First-principles data

Within r2SCAN, PbO2 (lead oxide) (Pm, monoclinic) (remark: the magnetic order is undecided) is found to have a net magnetic moment μ of 0.00 μB/atom. Within HSE06, Sc4Hf3O12 (scandium hafnium oxide) (R3, rhombohedral) is found to have a calculated band-gap energy of 6.02 eV. Within r2SCAN, ZrTaN2 (zirconium tantalum nitride) (R-3m, rhombohedral) is found to have a density ρ of 11.06 g/cm³, a formation energy with respect to competing phases of 173 meV atom⁻¹, an E_coh per atom of 7.26 eV per atom and an electronic density of states at the Fermi level N(EF) of 0.34 per eV per atom. Within DD-r2SCANH with spin-orbit coupling, Mg15Te4Se11 (P-3m1) is found to have a calculated band-gap energy of 1.20 eV. Within r2SCAN, ZrTiNbN4 (zirconium titanium niobium nitride) (P2/m, monoclinic) is found to have a volume of 11.9 Å³/atom. Within G0W0 with the Bethe-Salpeter equation (from r2SCAN), TiV2MoO10 (titanium vanadium molybdenum oxide) (P2_1, monoclinic) (remark: estimated for the indirect exciton, with the direct one at 2.85 eV) is found to have a calculated Eg^opt (G0W0+BSE) of 2.72 eV. The (211) facet of inverse spinel NiGa2O4 (Imma, orthorhombic) was studied in r2SCAN (remark: may be polar), where its γ_surf equals 1.67 J m⁻². Within PBEsol ΔSCF, scaled to measurement, CaZn(CO3)2 (P-4, tetragonal) is found to have a predicted lowest Ce³⁺ 4f → 5d excitation energy of 3.79 eV.